Simulation summary

crystal & space group & case & functional & remark & result & lab value \\
\hline
SbGa3Se4Te2 & #8 & - & r2SCAN & without LO-TO splitting & maximum zone-center phonon frequency (no LO-TO splitting) 265 cm-1 & - \\
rubidium dichloroiodide & #194 & - & LDA & - & cell volume per atom 41.8 Å^3/atom & - \\
W6TiHf & #65 & - & PBEsol & - & bulk modulus 258 GPa & - \\
aluminum niobate & #65 & +3% strain along [100], no Poisson relaxation & LDA & - & energy relative to the unstrained structure 16.09 meV atom⁻¹; uniaxial stress (+ tensile, − compressive) 17.03 GPa & - \\
Zn2MgO3 & #156 & - & PBE0 & - & theoretical electronic band gap 3.67 eV & Zn2MgO3 (alloy, P63mc): band gap 3.99 eV (film, optical transmission) \\
Mo2MgO4 & #227 & at a pressure of 6 GPa & r²SCAN+SOC & - & DOS near EF (about ±0.4 eV) 0.451 states/eV per atom & - \\
SnGe4 & R3m & at 3 GPa & LDA & - & cell volume per atom 23.0 Å^3/atom & - \\
AlSnY2C & #123 & - & PBEsol & - & heat of formation -0.55 eV atom⁻¹ & - \\
AlLaSb2S6 & #160 & - & PET-OMAD-S+D3(BJ) (machine-learned potential) & - & G_VRH 7.46 GPa; E_VRH 21.25 GPa; C11 70.11 GPa; C12 66.15 GPa; C13 26.36 GPa; C33 59.52 GPa & - \\
Ga3Al2P4Sb & #160 & - & LDA & - & cell volume per atom 21.3 Å^3/atom & - \\
Nb4Ta & #166 & with the lattice vectors of TaMo4 & r2SCAN & - & mean nearest-neighbour (NN) spacing 2.724 Å; mean distance between the niobium site and the 8 closest atoms 2.747 Å & - \\
Sc4CS3 & #65 & - & PBEsol & without LO-TO splitting & maximum zone-center phonon frequency (no LO-TO splitting) 470 cm-1 & - \\
Al2Ga3PAs4 & #160 & - & HSE06 & - & heat of formation -0.53 eV atom⁻¹ & - \\
MgIn2SnS4 & I-42m & - & HSE06 & - & theoretical electronic band gap 0.71 eV & - \\
Hf3Si & #139 & - & r2SCAN & - & cell volume per atom 19.6 Å^3/atom & - \\
Sc2ZrPd3 & P4/mmm & - & vdW-DF-C09 & - & DOS near EF (about ±0.2 eV) 0.874 states/eV per atom & - \\
SnMgPb2Te4 & #99 & with the lattice vectors of Pb2CdSnTe4 & PET-OMat-S (machine-learned potential) & - & frequency of the lowest Γ-point optical mode (negative values denote imaginary frequencies) -63.75 cm-1 & - \\
Nb2PtPd3 & Pmm2 & - & HSE12s & - & DOS near EF (about ±0.2 eV) 0.501 states/eV per atom & - \\
BiTlF6 & #166 & - & PBEsol & - & cell volume per atom 17.5 Å^3/atom & - \\
orthorhombic tridymite (silica) & #20 & [100] axis strained uniaxially by +0.8% & HSE06 & - & theoretical electronic band gap 7.35 eV & unstrained SiO2 (α-quartz, P3121): band gap 8.9 eV \\
Hf3C2F & P-3m1 & on the lattice of Hf3C2N & LDA & - & DOS near EF (about ±0.2 eV) 0.330 states/eV per atom & - \\
InAlPAs & R3m & at 3 GPa & r2SCAN & - & volume strain εV -3.763 % & - \\
La3YSc2Se3S3 & Cm & on the lattice of La3YLu2Se3S3 & LDA & - & DOS near EF (about ±0.4 eV) 0.539 states/eV per atom & - \\
ZnHgSeTe & P3m1 & -3% biaxial strain in the (001) plane & Stillinger-Weber (force field) & - & energy relative to the unstrained structure 14.27 meV atom⁻¹; average in-plane normal stress (+ tensile, − compressive) -2.959 GPa & - \\
TaRb3Se2Po2 & #42 & - & HISS & - & theoretical electronic band gap 2.35 eV & - \\
TiPtHg & P4/nmm & - & MACE-MPA-0 (machine-learned potential) & - & frequency of the lowest Γ-point optical mode (negative values denote imaginary frequencies) 39.12 cm-1 & - \\
Al3Sr2Ge & #166 & - & rSCAN & - & DOS near EF (about ±0.2 eV) 0.400 states/eV per atom & - \\
Au3O & #162 & - & r2SCAN & - & theoretical electronic band gap 0.00 eV & - \\
Zr2ScAg & #99 & - & MACE-MPA-0 (machine-learned potential) & - & cell volume per atom 21.8 Å^3/atom & - \\
HfIrGa5 & P4/mmm & - & HSE06 & without LO-TO splitting & maximum zone-center phonon frequency (no LO-TO splitting) 250 cm-1 & - \\
VRh2 & Cmcm & - & PBEsol & - & bulk modulus 273 GPa & - \\
rutile titanium dioxide & #136 & at a pressure of 2.5 GPa & r2SCAN & - & cell volume per atom 10.3 Å^3/atom & TiO2 (P42/mnm) at ambient pressure: volume 10.41 Å³/atom (diffraction) \\